Formula & Space group & System & Theory & Remark & Volume [Å³/atom] & measured \\
\hline
zinc-blende GaP & F-43m & at 4 GPa & PBEsol & - & 19.5 & GaP (F-43m) at ambient pressure: volume 20.24 Å³/atom (diffraction) \\
trigonal VPtS$_{2}$Se$_{2}$ & P-3m1 & - & rev-vdW-DF2 & - & 19.4 & - \\
NaCl-type lithium iodide & - & under 2 GPa & PBE & - & 25.1 & LiI (Fm-3m) at ambient pressure: volume 27.00 Å³/atom (diffraction) \\
hexagonal tungsten mononitride & P6$_{3}$mc & - & PET-OMAD-S (machine-learned potential) & - & 11.5 & WN (P-6m2): volume 10.23 Å³/atom (diffraction) \\
tetragonal CdHg$_{4}$Te$_{5}$ & I-4m2 & - & PBEsol & - & 34.7 & - \\
rhombohedral Ga$_{2}$TeSe & R3m & under biaxial strain of -1% in the (0001) plane & SevenNet-0+D3(BJ) (machine-learned potential) & - & 26.5 & - \\
aluminum nitride & - & - & PBEsol & - & 10.5 & volume 10.43 Å³/atom (diffraction) \\
trigonal titanium disulfide & P-3m1 & - & GFN1-xTB (tight binding) & doubtful: it relaxed to a cell whose proportions differ from the given one's by over 8% & 17.3 & volume 18.96 Å³/atom (diffraction) \\
bcc tantalum & - & - & CHGNet 0.3.0 (machine-learned potential) & - & 18.4 & volume 18.06 Å³/atom (diffraction) \\
cubic GeSiO$_{4}$ & F-43m & under 1.5 GPa & PET-OMat-S (machine-learned potential) & - & 19.0 & - \\
tetragonal In$_{4}$Ga$_{3}$AlN$_{8}$ & P-4 & under biaxial strain of +3% in the (001) plane & GFN1-xTB (tight binding) & - & 15.1 & - \\
tetragonal Ni$_{6}$GeSi & P4/mmm & - & PBE & - & 11.1 & - \\
W3Ag & P2/m & +1% biaxial strain in the (001) plane & PBE & - & 16.6 & - \\
tetragonal strontium gallium tantalate & I4/m & -3% [001] uniaxial strain & PBEsol & - & 12.1 & unstrained Sr2GaTaO6 (I4/m): volume 12.27 Å³/atom (298 K, diffraction) \\
orthorhombic InGaP$_{2}$ & Pmn2$_{1}$ & - & r²SCAN & - & 22.9 & - \\
tetragonal PdAuAg$_{6}$ & P4/mmm & -3% [001] uniaxial strain & r²SCAN & - & 16.9 & - \\